Calculated properties

- Mg5Sr [P6/mmm]: vdW-DF3-opt2 volume 27.5 Å³/atom
- Fe6C3N2 [R-3m]: DFT (r2SCAN) volume 9.1 Å³/atom
- NbTlLi2O4 [I-42m]: SevenNet-l3i5 (machine-learned potential) volume 15.0 Å³/atom
- Bi2Si3O9 [P63/m], at 8 GPa: DFT (PBEsol) volume 12.4 Å³/atom
- Cs2PoI6 [Fm-3m], (110)-plane biaxial strain: +3%: DFT (PBEsol) volume 46.6 Å³/atom; vs observed: unstrained Cs2PoI6 (Fm-3m): volume = 45.52 Å³/atom (diffraction)
- Cd6S2Se3Te [Pm]: Stillinger-Weber (force field) volume 27.7 Å³/atom
- CuO [P42/mmc], +2.25% biaxial strain in the (110) plane: DFT (r2SCAN) volume 10.8 Å³/atom; vs observed: unstrained CuO (C2/c): volume = 10.11 Å³/atom (diffraction)
- Li2CaPbCl6 [R3], -3% uniaxial strain along [0001]: PET-OMAD-S (machine-learned potential) volume 23.0 Å³/atom
- WLaSr2O6 [C2/m]: DFT (r2SCAN) volume 15.0 Å³/atom
- Sc3Se2S2 [C2/m], [010] axis strained uniaxially by +1%: PET-OMat-S (machine-learned potential) volume 22.6 Å³/atom
- C24H15F6O8PSe8 [P-1]: r2SCAN+D3(BJ) volume 11.9 Å³/atom
- ZrCoO3 [R-3]: DFT (r2SCAN) volume 11.6 Å³/atom
- Al2GaIn3N6 [P1]: DFT (r2SCAN) volume 13.0 Å³/atom
- ZnCu2Ti [P4/mmm]: MACE-MPA-0 (machine-learned potential) (remark: doubtful: it relaxed to a cell whose proportions differ from the given one's by over 8%) volume 13.8 Å³/atom
- Ni3Ti [Pmmn], at 5 GPa: MEAM (force field) volume 11.7 Å³/atom; vs observed: Ni3Ti (P63/mmc) at ambient pressure: volume = 11.67 Å³/atom (diffraction)
- PdIrLa [Imma]: hybrid DFT (HSE06) volume 19.2 Å³/atom
- SnAg2SiTe4 [Fmm2]: DFT (PBEsol) volume 30.8 Å³/atom
- Hf3Fe4Ga [R-3m]: DFT (PBEsol) volume 13.9 Å³/atom
- TaZr3C2 [Pm]: DFT (PBEsol) volume 15.8 Å³/atom
- Ru2MnY2 [Immm]: DFT (r2SCAN) volume 20.2 Å³/atom
- CoGaGe [Pnma], -2.25% biaxial strain in the (001) plane: BEEF-vdW volume 14.9 Å³/atom
- W3Si2 [P4/mbm]: PET-OMat-S (machine-learned potential) volume 14.6 Å³/atom
- BiZrEr [P4/nmm]: SevenNet-0 (machine-learned potential) volume 26.5 Å³/atom
- CaNi5AlGa [Cmcm]: DFT (PBEsol) volume 12.8 Å³/atom